Calculated properties

Task: estimate the MACE-MPA-0 (machine-learned potential) result for Pt2RhFe3 (space group P3m1, No. 156).
Answer: volume 13.8 Å³/atom

Task: estimate the SG4 result for MgLuAg2 (space group P4/mmm).
Answer: density of states N(E) averaged over approximately EF ± 0.2 eV 0.509 states/eV per atom and mean magnitude of the group velocity on the Fermi surface 6.672 10⁵ m/s

Q: What does hybrid DFT (HSE06) give for Al4Ni2CoZr (space group P4/mmm, No. 123) (remark: doubtful: it includes the strain energy of another functional's geometry)?
A: The ΔHf is -0.46 eV atom⁻¹.

Task: estimate the DFT-PBEsol result for SnSc4Se3 (space group Cmmm, No. 65).
Answer: Debye temperature derived from elastic moduli 350.7 K

Q: What does PET-OMat-S (machine-learned potential) give for CrTi8 (space group I4/mmm, No. 139)?
A: The volume is 16.6 Å³/atom.

Task: estimate the PET-OMat-S (machine-learned potential) result for Ti4GeSSe9 (space group Cm, No. 8) (remark: doubtful: it includes the strain energy of another functional's geometry).
Answer: ΔHf -0.91 eV atom⁻¹

Q: What does DFT (r2SCAN) give for TaPd (space group R-3m)?
A: The mass density is 14.62 g/cm3, the mean nearest-neighbor separation is 2.846 Å, the unit-cell edge length a is 2.849 Å, the c is 13.93 Å and the shortest interatomic distance involving Pd is 2.846 Å.

Q: What does DFT (LDA) give for chalcopyrite magnesium germanium diphosphide?
A: The volume is 21.5 Å³/atom.

Q: What does PET-OMat-S (machine-learned potential) give for In2Ir2Rh4BC (space group I4/mmm, No. 139)?
A: The volume is 14.2 Å³/atom.

Task: estimate the LAK result for Bi4AuPd2 (space group R-3m, No. 166).
Answer: density of states N(E) averaged over approximately EF ± 0.2 eV 0.359 states/eV per atom

Q: What does BEEF-vdW give for Mg6MnO8 (space group Fm-3m) (-1% uniaxial strain along [001])?
A: The net magnetization is 0.20 μ_B/atom.

Task: estimate the DFT (LDA) result for Bi2Zn2TlRb (space group P-3m1, No. 164).
Answer: density of states N(E) averaged over approximately EF ± 0.2 eV 0.105 states/eV per atom

Q: What does HSE12 give for NpRh2Si2 (space group I4/mmm)?
A: The density of states N(E) averaged over approximately EF ± 0.2 eV is 0.272 states/eV per atom, the spin polarisation of the electronic states near the Fermi level is 1.09 % and the maximum local spin moment is 3.763 μ_B.

Task: estimate the DFT (LDA) result for Na2BeSnP2 (space group P3m1).
Answer: direction-averaged hole mass mh (harmonic mean) 0.291 m0

Task: estimate the rev-vdW-DF2 result for ordered Ta0.5Nb0.5S2 (space group Pc, No. 7) (remark: doubtful: the cells may differ in a second way, such as a distortion that only some of them made, so their differences needn't come from the stated change).
Answer: density of states N(E) averaged over approximately EF ± 0.4 eV 0.677 states/eV per atom and E − E(Pm ordering) 0.993 meV/atom

Task: estimate the DFT (LDA) result for VHf3S4Se4 (space group P-3m1, No. 164).
Answer: density of states N(E) averaged over approximately EF ± 0.4 eV 0.372 states/eV per atom, maximum local spin moment 0.000 μ_B and spin polarisation of the electronic states near the Fermi level 48.71 %

Task: estimate the DFT (r2SCAN) result for SrC2-II (space group C2/c).
Answer: shear modulus (VRH average) 16.07 GPa, Hill-averaged Young's modulus 43.41 GPa, VRH Poisson's ratio 0.350, polycrystalline longitudinal elastic wave velocity vl 4.663 km/s and S-wave velocity of the polycrystalline material 2.239 km/s

Q: What does DFT-PBEsol give for UNi2B2C (space group I4/mmm) (+2.25% uniaxial strain along [110])?
A: The average lateral strain is -0.582 %.

Q: What does DFT (r2SCAN) give for Mo4W5Ta (space group P4/mmm, No. 123) (+1.5% biaxial strain in the (001) plane) (remark: doubtful)?
A: The density of states N(E) averaged over approximately EF ± 0.2 eV is 0.507 states/eV per atom.

Q: What does hybrid DFT (HSE06) give for NbVMo4 (space group P21/m) (-1.2% biaxial strain in the (001) plane)?
A: The volume is 15.2 Å³/atom.

Measurements on MnSe0.5Te0.5 (alloy, P63mc) find a band gap of 2.7 eV (film, UV-visible optical transmission).
Q: What does WC give for ordered MnSe0.5Te0.5 (space group Pmmn, No. 59) (remark: not the ground state)?
A: The calculated electronic band gap is 0.00 eV.

As measured, Kr (solid, Fm-3m) has a band gap of 11.6 eV (single crystal).
Task: estimate the PBEsol+D3(BJ) result for Kr (space group P63/mmc).
Answer: calculated smallest direct gap 7.154 eV

Task: estimate the revTPSS result for RhRb3O4 (space group I4/mmm, No. 139) (-3% uniaxial strain along [100]).
Answer: net magnetization 0.25 μ_B/atom

Q: What does hybrid DFT (HSE06) give for Ge2ZrF8 (space group C2/m, No. 12) (+0.5% uniaxial strain along [010])?
A: The calculated electronic band gap is 5.56 eV.